First-principles data

[LAK] black zinc diphosphide: calculated Eg (direct) = 1.24 eV [expt.: band gap 1.6 eV (black modification (type 2), single crystal, 2 K, from D exciton series, E perpendicular to c)]
[r²SCAN+U] Cu₆B₁₂O₂₅ (space group C2): calculated Eg (direct) = 1.01 eV
[DFT (r2SCAN)] Rb₃Y₂(AsO₄)₃ (space group C2), treated as non-magnetic: calculated Eg (direct) = 4.96 eV
[hybrid DFT (HSE06)] CaB₂H₈ (space group C222): calculated Eg (direct) = 1.96 eV
[DFT (r2SCAN)] ZrNb₂O₅ (space group P1̄): calculated Eg (direct) = 0.07 eV
[r²SCAN+rVV10] CoAl₂S₄ (space group I4̄2m): calculated Eg (direct) = 1.57 eV
[r²SCAN+rVV10] YBiS₃ (space group C2/m), treated as non-magnetic: calculated Eg (direct) = 0.63 eV
[r²SCAN+rVV10] GeSbBr₈ (space group P1̄): calculated Eg (direct) = 2.48 eV
[hybrid DFT (HSE06)] KNaMoO4 (space group P3m1): calculated Eg (direct) = 6.23 eV, calculated energy gap including spin-orbit interaction = 6.17 eV, ρ = 3.11 g cm⁻³, energy relative to the most stable decomposition products = 28 meV atom⁻¹
[hybrid DFT (HSE06)] AgZn2AlTe4 (space group I-42m): calculated Eg (direct) = 2.08 eV
[r²SCAN+U] Y₂AgNiO₅ (space group Pbcm): calculated Eg (direct) = 0.13 eV
[DFT (r2SCAN)] Ca₃MoO₅ (space group P1): calculated Eg (direct) = 0.19 eV
[DFT (r2SCAN)] CuIn₂Si₂N₅ (space group Pbcm): calculated Eg (direct) = 1.56 eV
[hybrid DFT (HSE06)] Fe₂SiO₅ (space group I4₁/amd): calculated Eg (direct) = 2.55 eV
[r²SCAN+U] CuMgV2O6 (space group C2221): calculated Eg (direct) = 0.54 eV
[r²SCAN+rVV10] AcSbS₃ (space group P2₁/c): calculated Eg (direct) = 2.11 eV
[hybrid DFT (HSE06)] Rb₃K₁₁(Se₃)(PO₄)₄ (space group P1): calculated Eg (direct) = 2.17 eV, calculated energy gap including spin-orbit interaction = 1.94 eV
[r²SCANh] Ag₂ZrTiN₂S₂ (space group Pm): calculated Eg (direct) = 1.76 eV, calculated energy gap including spin-orbit interaction = 1.71 eV, ρ = 5.72 g cm⁻³, energy relative to the most stable decomposition products = 56 meV atom⁻¹
[hybrid DFT (HSE06)] Na₂SnOsO₆ (space group P1̄): calculated Eg (direct) = 2.06 eV
[HSEsol] BaSbTe₃ (space group P2₁2₁2₁): calculated Eg (direct) = 0.93 eV, calculated energy gap including spin-orbit interaction = 0.57 eV, ρ = 6.16 g cm⁻³, energy relative to the most stable decomposition products = -13 meV atom⁻¹
[hybrid DFT (HSE06)] ScOsO4 (space group P21/c): calculated Eg (direct) = 2.23 eV
[DFT (r2SCAN)] In₂HfO₅ (space group P1̄): calculated Eg (direct) = 2.57 eV
[DFT (r2SCAN)] SrSc₂TiS₆ (space group C2/m): calculated Eg (direct) = 1.44 eV
[hybrid DFT (HSE06)] NaFeSe₂ (space group C2/c): calculated Eg (direct) = 1.69 eV
[HSE06+D3] C₂₀H₂O₁₀N₂₀Se₁₈ (space group P1̄): calculated Eg (direct) = 1.03 eV, ρ = 3.09 g cm⁻³, energy relative to the most stable decomposition products = 506 meV atom⁻¹
[hybrid DFT (HSE06)] divanadium pentoxide (V₂O₅) (space group P2₁/c): calculated Eg (direct) = 2.51 eV [expt.: V2O5 (Pmmn): smallest direct gap 2.3 eV (powder, diffuse reflectance)]
[r²SCAN+rVV10] elemental selenium (Se) (space group R3̄): calculated Eg (direct) = 1.65 eV [expt.: Se (P3221): smallest direct gap 1.95 eV (at an unstated temperature)]
[hybrid DFT (HSE06)] Ba2Co2O5 (space group I41/amd): calculated Eg (direct) = 3.19 eV
[HSE06+D3] Ag₃CuTeS (space group P4₃32): calculated Eg (direct) = 0.76 eV, ρ = 7.65 g cm⁻³
[DFT (r2SCAN)] Zn₂TiMoN₄ (space group P6₃mc): calculated Eg (direct) = 0.63 eV
[hybrid DFT (HSE06)] Ca2TiGeO6 (space group P21/c): calculated Eg (direct) = 4.87 eV
[hybrid DFT (HSE06)] K₄CaAl₂H₁₂ (space group R3̄m): calculated Eg (direct) = 4.27 eV